How well do first-principles methods describe EuPd2Sn2 (P4/nmm)?

Lattice constant a. Calculations give 4.631 Å with PBE+U and 4.536 Å with PBEsol. Experiment gives 4.624 Å (single crystal, single-crystal X-ray diffraction).

Lattice constant c. Calculations give 10.69 Å with PBEsol and 11.01 Å with PBE+U. Measurements give 10.458 Å (single crystal, single-crystal X-ray diffraction).